Simulation summary

Experimentally, Mn3O4 (I41/amd) has a bulk modulus of 137 GPa (hausmannite, powder, isothermal, pressure derivative assumed 4, static compression).
Q: What does r2SCAN give for Mn3O4 in I41/amd?
A: The bulk modulus is 143 GPa.

Experiment gives AgAuTe4 (P2/c) a bulk modulus of 41.1 GPa (low-pressure monoclinic P2/c, single crystal, 300 K, high-pressure XRD).
Task: estimate the r²SCANh, Reuss's bound, as under hydrostatic pressure result for AgAuTe4 in P2/c.
Answer: bulk modulus 30 GPa

Experimentally, AgGaO2 (R-3m) has a bulk modulus of 169 GPa (3-layer polytype, powder, synchrotron XRD to 9.7 GPa).
Task: estimate the MS2 result for alpha-AgGaO$_{2}$ in R$\bar{3}$m.
Answer: bulk modulus 156 GPa

When CaAl2 (Fd-3m) is measured, the bulk modulus is 47 GPa.
Q: What does MS2 give for C15 CaAl$_{2}$ in Fd$\bar{3}$m?
A: The bulk modulus is 60 GPa.

Measurements on MgCr2O4 (Cmcm) find a bulk modulus of 185.4 GPa (with its pressure derivative fixed at 4, by x-ray diffraction under pressure).
Q: What does r2SCAN give for MgCr2O4 in Cmcm?
A: The bulk modulus is 205 GPa.

When BaSO4 (Pnma) is measured, the bulk modulus is 58.8 GPa (barite, single crystal, 298 K, Reuss value from single-crystal elastic constants).
Q: What does optB86b-vdW give for BaSO4 in Pnma?
A: The bulk modulus is 59 GPa.

Measurements on Cr2O3 (R-3c) find a bulk modulus of 224 GPa (corundum).
Q: What does MS2 give for corundum-type Cr$_{2}$O$_{3}$?
A: The bulk modulus is 232 GPa.

When BaMgF4 (Cmc21) is measured, the bulk modulus is 60.65 GPa (orthorhombic, 293 K, adiabatic, Hill average of measured single-crystal constants, ultrasonic pulse).
Task: estimate the RPBE, Reuss's bound, as under hydrostatic pressure result for BaMgF$_{4}$ in Cmc2$_{1}$.
Answer: bulk modulus 48 GPa

As measured, NbIr (P4/mmm) has a bulk modulus of 301 GPa (CuAu type).
Q: What does HSE06 give for NbIr in P4/mmm?
A: The bulk modulus is 289 GPa.

Experimentally, CdF2 (Fm-3m) has a bulk modulus of 106 GPa.
Task: estimate the PBEsol, Reuss's bound at 300 K, on the crystal relaxed again in that result for cubic CdF$_{2}$.
Answer: bulk modulus 99 GPa

Measurements on Be4Si2O7(OH)2 (Cmc21) find a bulk modulus of 70 GPa (bertrandite, single crystal, isothermal, static compression).
Q: What does r²SCAN+D4 give for bertrandite (Be$_{4}$Si$_{2}$O$_{7}$(OH)$_{2}$)?
A: The bulk modulus is 75 GPa.

Q: What does MS2 give for spinel-type K$_{2}$Cd(CN)$_{4}$?
A: The bulk modulus is 16 GPa.